Computed values

| crystal | space group | case | theory | remark | result | experiment |
|---|---|---|---|---|---|---|
| AgW2 | Cmmm | - | DFT (PBE) | - | cell volume per atom 16.4 Å³/atom | - |
| InGdLi2 | Fm-3m | - | PET-OMat-S (machine-learned potential) | - | aggregate compressional wave velocity VP 3.783 km/s; polycrystalline transverse sound velocity 2.330 km/s; Debye temperature ΘD from the average sound velocity 278.8 K | - |
| tin(IV) oxide | - | 2D sheet, in-plane uniaxial ε = -1%, ⊥ shortest lattice translation | HSE06 hybrid DFT | - | theoretical minimum vertical band gap 5.011 eV | - |
| MnCdGeO4 | Imma | under biaxial strain of +2.4% in the (001) plane | MACE-MPA-0 (machine-learned potential) | - | cell volume per atom 12.9 Å³/atom | - |
| MgZn3S4 | Pm | +1.2% uniaxial strain along [010] | HSE06@PBE | - | theoretical E_gap 3.55 eV | Zn0.75Mg0.25S (alloy, P63mc): band gap 3.95 eV (film, 300 K, optical transmission) |
| Zr2SrPbO6 | P4/mmm | in the PbSrTi2O6 lattice | DFT (PBE) | doubtful | harmonic average of the effective mass of holes over crystal directions 1.674 m₀ | - |
| ordered W0.5Mo0.5N | P3m1 | - | r2SCAN meta-GGA | - | electronic DOS in a window of about ±0.4 eV centered on the Fermi energy 0.665 states/eV per atom | - |
| ordered Si0.375Ge0.625 | P-43m | - | DFT (PBE) | without LO-TO splitting | highest-frequency Γ mode without LO–TO splitting 390 1/cm | - |
| Sr6Li2SbAsO12 | R-3 | under biaxial strain of +1.6% in the (11-20) plane | r2SCAN+SOC | - | theoretical E_gap 3.68 eV | - |
| InGa5N3Sb3 | Cm | - | PET-OMat-S (machine-learned potential) | - | formation energy -0.02 eV atom⁻¹ | - |
| NbLaBa2O6 | Fm-3m | - | SevenNet-l3i5 (machine-learned potential) | - | formation energy -2.96 eV atom⁻¹ | - |
| w-boron nitride | - | under biaxial strain of +2% in the (10-10) plane | GFN1-xTB (tight binding) | - | minimum optical phonon frequency ω_min at the Γ point (imaginary modes negative) 452.1 1/cm | - |
| Al2GaYN4 | P-42m | - | PET-OMat-S (machine-learned potential) | - | formation energy -1.06 eV atom⁻¹ | - |
| nickel disilicide | Fm-3m | - | DFT (PBE) | - | crystallographic density Dx 4.710 g/cm³; mean nearest-neighbour distance 2.360 Å; unit cell dimension a 5.451 Å; average distance from the Ni site to its 8 nearest neighbors 2.360 Å | density 4.83 g/cm³, a = 5.406 Å (cubic) |
| ordered Sn0.25Ge0.75Te | Cm | under biaxial strain of -0.5% in the (001) plane | r2SCAN meta-GGA | - | longest Ge bond length in the first coordination shell 3.328 Å | - |
| NaYAsBr | R3m | at 2 GPa | DFT (PBE) | - | theoretical E_gap 2.03 eV | - |
| MoPtSeTe3 | - | 2D sheet | HSE06 hybrid DFT | - | theoretical E_gap 0.00 eV | - |
| ordered Cd0.8Mg0.2Te | Imm2 | - | MACE-MPA-0 (machine-learned potential) | - | cell volume per atom 36.4 Å³/atom | - |
| yttrium orthoscandate | Pnma | under biaxial strain of +3% in the (001) plane | BLYP | - | theoretical minimum vertical band gap 4.323 eV | - |
| Cr11Mn4Ge5 | R-3m | - | DFT (PBE) | - | cell volume per atom 12.5 Å³/atom | - |
| ordered TiSnS2.5Se1.5 | Pm | -0.8% strain applied along the [100] axis | r2SCAN+D3(BJ) | doubtful: the average over energy may be far from the value at the Fermi level itself, and can even change the other way | electronic DOS in a window of about ±0.4 eV centered on the Fermi energy 0.198 states/eV per atom | - |
| B20 nickel monosilicide | - | - | r2SCAN meta-GGA | - | bulk modulus 204 GPa | bulk modulus 161 GPa (powder, diamond anvil cell XRD at room temperature) |
| WSnS4 | Imma | - | PET-OMAD-S (machine-learned potential) | - | cell volume per atom 22.2 Å³/atom | - |
| orthorhombic ZnSiN2 | Pna21 | +0.75% uniaxial strain along [100] | DFT (PBEsol) | - | harmonic average of the effective mass of holes over crystal directions 1.167 m₀; strain energy per atom 0.535 meV per atom; uniaxial stress (tension positive) 2.341 GPa | - |
| Cu2ZnSnSe4 | I-42m | +4.5% biaxial strain in the (001) plane, other dimensions held | DFT (PBEsol) | - | strain energy per atom 36.12 meV per atom; average of the two in-plane principal stresses (tension taken as positive) 4.941 GPa | - |
| Pb3SeTe2 | P-6m2 | - | PET-OMat-S (machine-learned potential) | - | cell volume per atom 33.9 Å³/atom | - |
| Co3Pt2PdO6 | C2/m | - | DFT (PBEsol) | - | cell volume per atom 10.1 Å³/atom | - |
| La2GeBr2 | - | 2D sheet, +2.4% equibiaxial in-plane strain | DFT (PBEsol) | - | ionization potential 4.69 eV | - |
| HfMg4N4 | P-43m | - | DFT (PBEsol) | - | CBM effective mass 0.38 m₀ | - |
| zinc tin antimonide | I-42d | - | PET-MAD-S 1.6 (machine-learned potential) | - | cell volume per atom 31.4 Å³/atom | - |
| LiNbO3-type MgTiO3 | R3c | - | DFT (PBE) | - | theoretical E_gap 3.54 eV | MgTiO3 (geikielite, R-3): band gap 3.7 eV |
| Sn2LaKO6 | P4/mmm | - | DFT (PBE) | - | CBM effective mass 0.19 m₀ | - |